First-principles data

PBEsol run on rock-salt indium(III) phosphide [Fm3̄m] finished: density of states within about 0.2 eV of the Fermi level = 0.522 states/eV per atom, mean Fermi velocity = 7.440 10⁵ m/s, shear modulus (Hill average) = 40.92 GPa, Young's modulus (Hill average) = 105.9 GPa, elastic constant C11 = 173.6 GPa, elastic constant C12 = 41.96 GPa; vs expt.: InP (F-43m): shear modulus = 34 GPa; InP (zincblende, F-43m): Young's modulus = 93.8 GPa (isotropic polycrystal average)
PBE+D3(BJ) run on beta-indium monoselenide, +1.6% biaxial strain in the (0001) plane finished: volume = 30.1 Å³ per atom
r2SCAN run on NbP [I41md] finished: elastic constant C44 = 108.1 GPa, Poisson's ratio (Hill average) = 0.257, longitudinal speed of sound in a polycrystal = 7.335 km/s, transverse speed of sound in a polycrystal = 4.197 km/s, elastic Debye temperature = 551.3 K; vs expt.: C44 = 109 GPa (tetragonal non-centrosymmetric, single crystal, 77 K, ultrasound pulse-echo)
MS2 run on L10 AuCu [P4/mmm] finished: density of states within about 0.2 eV of the Fermi level = 0.295 states/eV per atom
CHGNet 0.3.0+D3(BJ) (machine-learned potential) run on NiBr₂ (nickel(II) bromide) [R3̄m], +1.6% biaxial strain in the (0001) plane finished: volume = 22.4 Å³ per atom; vs expt.: unstrained NiBr2 (R-3m): volume = 24.21 Å³/atom (diffraction)
r2SCAN run on ZrBi [P63/mmc] (remark: without LO-TO splitting) finished: highest zone-center phonon = 181 cm⁻¹
LDA run on rhombohedral bismuth [R3̄m], -1.5% biaxial strain in the (0001) plane finished: density of states within about 0.2 eV of the Fermi level = 0.102 states/eV per atom, energy relative to the unstrained cell = 4.006 meV/atom, mean in-plane stress, positive in tension = -1.202 GPa
revPBE run on PbSnGe₂ [R3m] (remark: doubtful: it includes the strain energy of another functional's geometry) finished: formation energy = 0.15 eV per atom